formula  symmetry  system  method  remark  result  measured
ordered Cd0.2Hg0.6Zn0.2S  R3m, no. 160  under 2 GPa pressure  r2SCAN+D3(BJ)  -  average volume per atom 23.5 A^3/atom  -
BeHgMg2Te4  R3m  -  GW (G0W0@r2SCAN)  -  theoretical minimum direct energy gap 1.903 eV  -
Sr2 Y1  I4/mmm, no. 139  at the lattice parameters of Sr2Ca  PBEsol  -  mean carrier speed at the Fermi energy 1.447 10⁵ m/s; bulk resistivity × MFP, directional mean 23.19 10⁻¹⁶ Ω m²; resistivity–mean free path product in the basal plane 18.91 10⁻¹⁶ Ω m²; bulk resistivity × MFP, c direction 42.36 10⁻¹⁶ Ω m²  -
β-cristobalite-type germania  I-42d, no. 122  -  DD-RSH-CAM  -  theoretical energy gap 8.65 eV  GeO2 (rutile, P42/mnm): band gap 4.68 eV
orthorhombic ruthenium diboride  -  +1% biaxial (010) strain at constant perpendicular cell length  HSE12  -  theoretical energy gap 0.00 eV  unstrained RuB2 (orthorhombic layered, puckered boron honeycomb, Pmmn): band gap 0 eV (metallic, no gap)
Ag4 Ru1  R-3m, no. 166  at the lattice parameters of RuPt4  PBEsol+SOC  doubtful  magnetic moment 0.12 μ_B/atom  -
wurtzite CdO  P63mc  -  HSE06  -  theoretical minimum direct energy gap 0.883 eV  CdO (Fm-3m): smallest direct gap 2.26 eV (polycrystal, optical, degenerate n-type, annealed at 900 C, Burstein-shifted, photocurrent spectroscopy)
wurtzite beryllia  -  -  PET-OMAD-S (machine-learned potential)  -  Voigt–Reuss–Hill shear modulus 143.3 GPa; Hill-averaged Young's modulus 350.1 GPa; C11 413.9 GPa; C12 125.4 GPa; C13 82.30 GPa; C33 476.7 GPa  shear modulus 162 GPa (bromellite, 298 K), Young's modulus 400 GPa (fiber), C11 470 GPa (bromellite, 298 K), C12 126.5 GPa (single crystal, 300 K), C13 88.5 GPa (wurtzite, 298 K, ultrasonic), C33 491.6 GPa (single crystal, 300 K)
NaH3N3C3O3Cl  R3m  -1.5% biaxial strain in the (0001) plane  HSE06  -  theoretical minimum direct energy gap 6.528 eV  -
I6 Mg2 Mn1  C2/m, no. 12  at the lattice parameters of Mg2CaI6  r2SCAN+rVV10  -  largest local magnetic moment (spin contribution) 4.665 μB  -
Cu4 Hf1 Mg1  F-43m, no. 216  -  SCAN  -  average volume per atom 13.8 A^3/atom  -
In1 Ti1 Zr1  P6_3/mmc, no. 194  -  MS1  -  electronic density of states near the Fermi level (within about 0.2 eV) 1.101 states/eV per atom  -
CoWN2  P63mc  -  r2SCAN  not the ground state; without LO-TO splitting  highest-frequency Γ mode without LO–TO splitting 839 cm-1  -
Al5 Pt1  P-3m1, no. 164  -  PBEsol  without LO-TO splitting  highest-frequency Γ mode without LO–TO splitting 355 cm-1  -
Ca2SCl2  P-3m1  -  rev-vdW-DF2  -  minimum optical phonon frequency ω_min at the Γ point (imaginary modes negative) 93.18 cm-1; phonon thermal conductivity perpendicular to the c-axis at room temperature 7.226 W/mK  -
LiAuF4  C2/m  -  SevenNet-l3i5 (machine-learned potential)  -  average volume per atom 13.7 A^3/atom  LiAuF4 (C2/c): volume 12.22 Å³/atom (diffraction)
TaV2SiC4  P3m1  -2% biaxial strain in the (10-10) plane  r2SCAN  -  theoretical energy gap 0.00 eV  -
Ti2Cu2Si2AsP  P4mm  -  r2SCAN  -  average volume per atom 14.1 A^3/atom  -
SrTiO3 (STO)  P2_1/m, no. 11  uniaxial [001] strain of +3%, laterally clamped  HLE16  -  average electronic part of the relative permittivity 3.197; n∞ (orientational average) 1.788  unstrained SrTiO3 (Pm-3m): electronic permittivity 6.1 (from refractive index squared), refractive index 2.49 (average index, visible)
Ga2 Ge2 Lu1  I4/mmm, no. 139  at the lattice parameters of LaGa2Ge2  r2SCAN  -  mean distance to the closest neighbouring atom 2.707 angstrom; mean bond length between the Lu site and its 18 nearest neighbours 3.458 angstrom  -
YNi4Sn  Cmmm  -  LDA  -  electronic density of states near the Fermi level (within about 0.2 eV) 0.755 states/eV per atom  -
GaCl (gallium monochloride)  Cmcm, no. 63  -0.8% uniaxial deformation along [001]  rVV10  -  E_strain 0.262 meV atom⁻¹; uniaxial normal stress (compression negative) -0.424 GPa  -
Cu1 Sc1 Zn1 Zr1  P4mm, no. 99  -  r2SCAN  -  density ρ 6.181 g/cc; mean distance to the closest neighbouring atom 2.809 angstrom; lattice constant a 3.253 angstrom; length of lattice vector c 6.732 angstrom; mean bond length between the Cu site and its 14 nearest neighbours 3.019 angstrom  -
GaN (gallium(III) nitride)  -  applied [1-100]–[11-20] shear of +6.75%  PBEsol  -  minimum optical phonon frequency ω_min at the Γ point (imaginary modes negative) 132.6 cm-1  -
Ge1 Si1 Sn1 Sr2  Pm, no. 6  -  LDA  -  electronic density of states near the Fermi level (within about 0.4 eV) 0.392 states/eV per atom  -
Al3 Ni1 Ti2  R-3m, no. 166  at the lattice parameters of Ti2PdAl3  HISS  doubtful: a missing or small moment may come from starting with too little spin, or none; without LO-TO splitting  highest-frequency Γ mode without LO–TO splitting 504 cm-1  -
ordered Zr0.5Ti1.5FeAl3  R3m, no. 160  -  EAM (force field)  doubtful: it relaxed to a cell whose proportions differ from the given one's by over 8%  Voigt–Reuss–Hill shear modulus 37.48 GPa; Hill-averaged Young's modulus 100.6 GPa; highest zone-center phonon frequency of the computed cell 442.0 cm-1; E_mix (ref. Zr2FeAl3 and Ti2FeAl3, both R-3m) -10.97 meV atom⁻¹; ν_VRH 0.343; vL (polycrystal) 6.005 km/s  -
V1 Zn3  Pm-3m, no. 221  -  r2SCAN  -  electronic density of states near the Fermi level (within about 0.2 eV) 0.472 states/eV per atom; mean carrier speed at the Fermi energy 3.815 10⁵ m/s  -
Al1 Mo7  Cmmm, no. 65  -  HSE06  -  electronic density of states near the Fermi level (within about 0.2 eV) 0.582 states/eV per atom  -
C5 Si2 Ta2 Ti1  P3m1, no. 156  -  r2SCAN  without LO-TO splitting  highest-frequency Γ mode without LO–TO splitting 777 cm-1  -
SnGe7  Pmm2  -  EV93  -  theoretical energy gap 0.00 eV  SnGe7 (alloy, Fd-3m): band gap 0.46 eV (film, 295 K, photoluminescence peak)
Cs1 S2 Sb1  R3m, no. 160  -  r2SCAN  -  average volume per atom 29.4 A^3/atom  Cs1 S2 Sb1 (P21/c): volume 32.64 Å³/atom (diffraction)